First-principles data

| Compound | Symmetry | System | Theory | Highest spin magnetic moment among all atomic sites [μ_B] | experimental value |
|---|---|---|---|---|---|
| NaFeO2 | P41212 | - | DFT (r2SCAN) | 3.811 | NaFeO2 (β, Pna21): ordered moment 4.2 μB (for Fe, 290 K) |
| tetragonal MnCr2O4 | I4_1md, No. 109 | - | DFT (PBEsol) | 4.199 | - |
| Ge3Si3N8 | Pm | neutral Si vacancy (site 3 of 3), 28-atom cell | DFT (PBE) | 0.863 | - |
| rhombohedral DyAlO3 | R-3c, No. 167 | - | DFT (PBEsol) | 4.832 | DyAlO3 (orthorhombic perovskite, Pnma): ordered moment 9.2 μB (for Dy) |
| monoclinic NiP2O6 | C2/c, No. 15 | - | DFT (PBEsol) | 1.652 | - |
| tetragonal MnO2 | P4_2nm, No. 102 | - | DFT (r2SCAN) | 2.700 | MnO2 (rutile, P42/mnm): ordered moment 2.34 μB (for Mn, neutron scattering) |
| monoclinic BiVP2Br2 | Pm, No. 6 | free-standing 2D crystal, 1L | PBE+D3(BJ) | 0.230 | - |
| trigonal In2Ga2Se3Te | P3m1, No. 156 | Mn substitutional on In (MnIn) (site 1 of 2), 1 out of 8 | PBE+D3(BJ) | 3.785 | - |